crystal	symmetry	case	measured	method	remark	result
hexagonal magnesium diboride	-	-	-	vdW-DF-cx	the same as without the splitting, since it is a metal in vdW-DF-cx	maximum Gamma-point phonon wavenumber with the LO-TO correction 679 cm-1
MgAgAs-type ErPdSb	-	-	-	LAK	-	E$_{form}$ -1.10 eV atom⁻¹
C-type scandium sesquioxide	-	-	static permittivity = 14	r2SCAN	-	static relative permittivity 15.6
scheelite lithium yttrium tetrafluoride	-	-	optical gap = 10.5 eV (host band transition energy)	HSE06	-	calculated lowest direct bandgap 10.27 eV
spinel sodium wolframate	-	-	volume = 13.59 Å³/atom (298 K, diffraction)	PBE	-	volume per atom 14.1 Å³ per atom
In$_{3}$Ru	P4$_{2}$/mnm, tetragonal	on the r2SCAN structure	-	DD-RSH-CAM with spin-orbit coupling	-	calculated band gap E$_{g}$ 0.37 eV
alpha-niobium(IV) oxide	-	-	formation enthalpy = -796.6 kJ/mol (298 K)	PBE+D3	-	E$_{form}$ -2.54 eV atom⁻¹
melilite-type Ca$_{2}$O$_{7}$Si$_{2}$Zn	-	-	-	B3LYP	-	E$_{form}$ -3.00 eV atom⁻¹